With HSE06+D3, we obtain for triclinic AgC12As4N12F31 (space group P1, #1) a theoretical least direct gap of 3.87 eV and a density of 2.47 g/cm³.
With r2SCAN, we obtain for tetragonal Ba3SiO5(1 0 0) surface (space group I4/mcm, #140) a surface energy of 0.8 J/m2.
Calculations on triclinic Si15As16P2S15 (space group P1, #1) with rev-vdW-DF2 yield a density of 3.27 g/cm³ and an energy above competing phases of 103 meV/atom.
With r2SCAN, we obtain for hexagonal La5InN4(21-30) surface (space group P63/mmc, #194) a work function of 2.0 eV.
Calculations on interstitial H in HfVP (space group Pnma) with r2SCAN yield a binding energy of one added H atom of -0.21 eV, a volume that one added H atom takes up of 2.4 Å³ and a change of the cell's net moment with one H atom added of 0.00 μB.
With r2SCAN, we obtain for W5ReC6 (space group P-62m) a formation energy of -0.2 eV/atom.
Calculations on monoclinic CaHf4N6 (space group P2/m, #10) with HSE06 yield a theoretical band gap of 2.4 eV.
Calculations on Ti5Si3C (space group P63/mcm) (face: (0 0 1)) with a learned potential, on slabs that it relaxed and DFT didn't yield a mean surface energy of the equilibrium shape, from slabs that a learned potential relaxed and DFT didn't of 2.49 J/m², a share of the equilibrium shape on its main form of face, from slabs that a learned potential relaxed and DFT didn't of 34 %, a flatness of the equilibrium shape, from slabs that a learned potential relaxed and DFT didn't of 1.02, an elongation of the equilibrium shape, from slabs that a learned potential relaxed and DFT didn't of 1, a sphericity of the equilibrium shape, from slabs that a learned potential relaxed and DFT didn't of 0.97 and a share of the equilibrium shape on {001}, from slabs that a learned potential relaxed and DFT didn't of 2 %.
Calculations on orthorhombic PtRuP8F24(3 1 1) surface (space group Cmm2, #35) with r2SCAN+rVV10 yield a surface energy of 0.1 J/m2.
With r2SCAN, we obtain for orthorhombic GeS2 (space group Ibam, #72) a formation energy of -0.4 eV/atom. In the lab, GeS2 (P21/c) shows a formation enthalpy of -125 kJ/mol, or -0.431 eV per atom (at 298 K, by fluorine bomb calorimetry).
Calculations on monoclinic Rb6K12Tm5AuV12O48 (space group C2/m, #12) with HSE06 (remark: 4f levels left out) yield a theoretical band gap of 2.8 eV.
With r2SCAN (on a learned potential's structures, which DFT didn't relax again where its forces were small, with any size correction from that potential's own relaxations), we obtain for orthorhombic SrZnO2 (space group Pnma, #62) (ion: O, by: vacancy, directions: 1) a migration barrier for O by vacancies along the easiest path of 0.93 eV.